First-principles data

With DFT-LDA, we obtain for Al3InSb4 (space group P-43m, #215) a volume of 29.6 Å³/atom. With GFN1-xTB (tight binding), we obtain for TiSSe (space group Cm, #8) a volume of 19.6 Å³/atom. With rigid-ion Morse (force field), we obtain for CaZn3O4 (space group Amm2, #38) (biaxially strained by +2% in the (010) plane) a volume of 14.0 Å³/atom. With SevenNet-0 (machine-learned potential), we obtain for NbW3 (space group P4/mmm) a volume of 16.6 Å³/atom. With GGA-PBEsol, we obtain for Ga2Al5As7 (space group C2, #5) (biaxially strained by +3% in the (100) plane) a volume of 23.7 Å³/atom. Calculations on NbWMo2S8 (space group Cm, #8) (at 6 GPa) with PBE+D3(BJ) yield a volume of 16.2 Å³/atom. With DFT-LDA, we obtain for cubic BaZrO3 (space group Pm-3m, #221) a volume of 14.3 Å³/atom. In the lab, it shows a volume of 14.73 Å³/atom (diffraction). Calculations on BC2P (space group P2221, #17) (-1.2% axial strain in the [100] direction) with SevenNet-0 (machine-learned potential) (remark: doubtful: it relaxed to a cell whose proportions differ from the given one's by over 8%) yield a volume of 8.1 Å³/atom.